Simulation summary

According to Boltzmann equation in the hybrid HSE06, LiSmMo2O8 [P2/c] has a mean relative phonon linewidth at 300 K (BTE, HSE06) of 11.59 %.
At the DFT (PBEsol) level, wurtzite ZnO [P63mc] shows a K0 of 145 GPa. Experiment gives it a bulk modulus of 143.5 GPa (zincite, single crystal, 298 K, adiabatic).
According to PBE0, HfSr2O4 [P42/ncm] has a calculated energy gap of 6.16 eV.
According to r2SCAN meta-GGA, Rh5PrP2 [Immm] has a formation energy per atom of -0.91 eV per atom.
At the HSE06 hybrid DFT level, PtSiSb [Pbca] (temperature: 300) shows a four-phonon scattering fraction for heat-carrying phonons at 300 K (BTE, HSE06) of 2.8 % and a Λ50 at 300 K (phonon BTE, HSE06) of 146.2 nm.
At the HSE06+D3 level, BiSbTe3 [R3m] (remark: without spin-orbit coupling) shows a calculated energy gap of 0.42 eV.
At the G0W0@r2SCAN level, Pt5Se4 [P21/c] shows a G0W0 electron lifetime at 2 eV of 6.3 fs, an electron IMFP at 2 eV (G0W0) of 1.9 nm, an electron IMFP at 5 eV (G0W0) of 0.8 nm, a G0W0 quasiparticle lifetime of holes 2 eV below the Fermi level of 8.2 fs and a hole IMFP at 2 eV (G0W0) of 1.4 nm.
According to r2SCAN meta-GGA, the (001) surface plane of MnLuSi [Pnma] has a surface energy per unit area of 1.77 J m⁻².
According to G0W0@r2SCAN, Zn2TiO4 [P4322] has a calculated G0W0 direct quasiparticle gap of 4.57 eV.
According to r2SCAN+U, delafossite FeCuO2 [R-3m] has a frequency of the most intense infrared-active mode of 345 cm-1, an integrated intensity of the strongest infrared band of 1986 km/mol per formula unit, a volume-normalised total infrared band strength of 57.35 km/mol per Å³, a ratio of strongest-line to total infrared intensity (I_max/I_tot) of 76 % and an ω_max(Γ) without LO-TO splitting of 684 cm-1. When it is measured, the highest zone-centre phonon is 692 cm⁻¹ (delafossite 3R rhombohedral, single crystal, 300 K, polarized micro-Raman).
According to a learned potential, harmonic, on a structure that the potential relaxed and DFT didn't, SrGeO3 [P-1] has a wavenumber of the lowest-lying q = 0 optical phonon computed with an ML potential (negative for an unstable mode) of 44 cm-1, a highest zone-centre mode wavenumber from an ML force field neglecting LO/TO splitting of 920 cm-1, a lowest phonon frequency at cell-doubling wavevectors from a machine-learning potential (negative if imaginary) of 30 cm-1, a largest imaginary phonon frequency from a machine-learning potential (given as negative, 0 if none) of 0 cm-1, a highest phonon frequency from a machine-learned interatomic potential of 929 cm-1 and a mean phonon frequency ⟨ω⟩ (MLIP) of 360 cm-1.
According to Meep, on r2SCAN, Zn3Sr2Si [Fmmm] has a wire-grid polarizer extinction ratio at 248 nm of 18.6 dB and a wire-grid transmission for the passed polarisation at 248 nm of 42 %.
At the HSEsol level, CdMgO2 [R-3m] shows a mean atomic volume of 10.9 Å³ per atom.
According to r2SCAN meta-GGA, Sc2O2S [P63/mmc] has a mean atomic volume of 13.5 Å³ per atom. Experiment gives it a volume of 13.43 Å³/atom (diffraction).
According to DD-r2SCANH with spin-orbit coupling, CuAu-I AlGaAs2 has a calculated energy gap of 1.84 eV.
At the r2SCAN meta-GGA level, A15 V3Sb [Pm-3n] shows a formation energy per atom of -0.28 eV per atom.